DFT results

r²SCAN run on Bi2ClLaO4 (P4/mmm), biaxial ε∥ = +0.5%, (001) plane finished: theoretical min. direct gap = 1.967 eV [observed: unstrained Bi2ClLaO4 (P21/c): band gap = 2.79 eV (powder, optical absorption edge)]
r²SCAN run on CeCu2Si2 (I4/mmm), at a pressure of 4 GPa finished: dilatation ΔV/V = -2.978 %